At the r2SCAN+rVV10 level, the tetragonal zirconium silicon selenide (001)/cubic HfRu(100) interface shows an ideal work of separation of 2.27 J m⁻², a shortest interatomic distance across the interface of 2.59 Å and a Φ(ZrSiSe) − Φ(HfRu) of 0.477 eV.

At the a dielectric-dependent hybrid with spin–orbit coupling level, KTaO3/KTa0.5Sb0.5O3 on GdScO3(001) shows a VBO (KTaO$_3$ relative to KTa$_{0.5}$Sb$_{0.5}$O$_3$) of 0.342 eV, a calculated band gap of KTaO$_3$ of 3.80 eV and a calculated band gap of KTa$_{0.5}$Sb$_{0.5}$O$_3$ of 5.16 eV.

According to r2SCAN+rVV10, the Chevrel-phase Mo$_3$Te$_4$(11-20)/orthorhombic indium(I) iodide (010) interface (remark: this method failed a lab check: work of separation) has an ideal work of separation of 0.224 J m⁻².

According to r2SCAN+rVV10 with HSE06 band edges, cubic lead selenide (111) covered by trigonal Ag$_2$BaS$_2$(0001) has a VBO (Ag$_2$BaS$_2$ relative to PbSe) of -1.15 eV and a CBO (Ag$_2$BaS$_2$ relative to PbSe) of 0.523 eV.

At the r2SCAN+rVV10 with HSE06 band edges level, an yttrium oxybromide/bismuth oxybromide van der Waals heterostructure (remark: this method failed a lab check: barrier for holes) shows a VBO (BiOBr relative to YOBr) of 0.0985 eV.

According to r2SCAN+rVV10, the tetragonal titanium aluminide (101)/cubic thallium hexachloroplatinate (110) interface has a shortest interatomic distance across the interface of 2.36 Å and an interfacial dipole of -1.01 eV.

Experiment gives TiSi2 (Fddd) a volume of 14.14 Å³/atom (diffraction). According to DFT (r2SCAN), C49-titanium disilicide has a volume per atom of 14 A^3/atom.

According to r2SCAN+rVV10, SnSe2 on MoO3 (remark: unreliable, as it has next to no gap) has an interlayer binding energy of 9.15 meV/Å², an interlayer distance d of 3.03 Å and an interfacial dipole of -0.641 eV.